Calculated properties

With PET-OMAD-S (machine-learned potential), we obtain for In7BAs8 (space group Pmm2) a bulk modulus of 57 GPa.

Calculations on ordered Ge0.25Si0.75O2 (space group C2/m) (under biaxial strain of +1% in the (001) plane) with rigid-ion Morse (force field) yield a volume of 8.7 Å³ per atom.

With vdW-DF-cx, we obtain for MnIr6Ni5 (space group P4/mmm) a density of states within about 0.4 eV of the Fermi level of 1.411 states/eV per atom, a spin polarisation near the Fermi level of 0.58 % and a largest spin moment on one atom of 0.833 μB.

With DFT (PBE), we obtain for In3GaAl2N6 (space group P3m1) a volume of 13.5 Å³ per atom.

With PET-OMAD-S (machine-learned potential), we obtain for CsCl-type AlCo a volume of 11.2 Å³ per atom.

Calculations on TiSi4C5 (space group R3m) (under biaxial strain of +2% in the (0001) plane) with GFN1-xTB (tight binding) yield a hole mass (harmonic mean over directions) of 1.332 m_e, an energy relative to the unstrained cell of 12.07 meV/atom and a mean in-plane stress, positive in tension of 8.293 GPa.

Calculations on a two-dimensional (2D) nanosheet of gallium selenide (GaSe) with DFT (PBE) yield a hole mass (harmonic mean over directions) of 2.851 m_e and a mean in-plane Young's modulus of the sheet of 65.97 N/m.

Calculations on BiMn2SbO6 (space group R3) with PET-OMat-S (machine-learned potential) yield a lowest optical phonon at the zone centre (negative if imaginary) of 79.61 cm⁻¹.

Calculations on BaRu2P2 (space group I4/mmm) with SevenNet-0 (machine-learned potential) yield a volume of 20.4 Å³ per atom.

Calculations on In4PAs3 (space group I-42m) with PBE+D3(BJ) yield a volume of 28.0 Å³ per atom.

Experimentally, unstrained AlP (cubic, F-43m) has a smallest direct gap of 3.6 eV (4.2 K, at Γ point). Calculations on zinc-blende aluminum phosphide (under biaxial strain of +2% in the (001) plane) with GW (G0W0 from PBE) yield a calculated smallest direct gap of 3.898 eV.

In experiments on unstrained BaMn2As2 (ThCr2Si2-type tetragonal, I4/mmm), a = 4.163, c = 13.448 Å (powder X-ray diffraction). Calculations on barium manganese arsenide (BaMn2As2) (space group I4/mmm) (under biaxial strain of +3% in the (110) plane) with DFT (PBEsol) yield a lattice constant a of 4.030 Å, a lattice constant c of 13.41 Å, a density of 6.061 g/cm³, a mean distance to the nearest neighbour of 2.652 Å, a shortest distance from As to its first shell of neighbours of 2.468 Å and a longest distance from As to its first shell of neighbours of 2.468 Å.

Calculations on ordered Sn0.75Ge0.25O2 (space group C2/m) with PET-OMat-S (machine-learned potential) yield a volume of 11.9 Å³ per atom.

Calculations on KLaSiS4 (space group P21/m) (under biaxial strain of +1.2% in the (001) plane) with vdW-DF-C09 yield a calculated smallest direct gap of 2.489 eV.

Calculations on AuAgSn2 (space group P3m1) with DFT (PBE) yield a density of 9.438 g/cm³, a mean distance to the nearest neighbour of 2.852 Å, a lattice constant a of 4.416 Å, a lattice constant c of 16.95 Å and a mean distance from the Ag site to its 8 nearest neighbours of 2.907 Å.

With PBE+U, we obtain for BaCo2Ge2O7 (space group Cmcm) a volume of 15.7 Å³ per atom.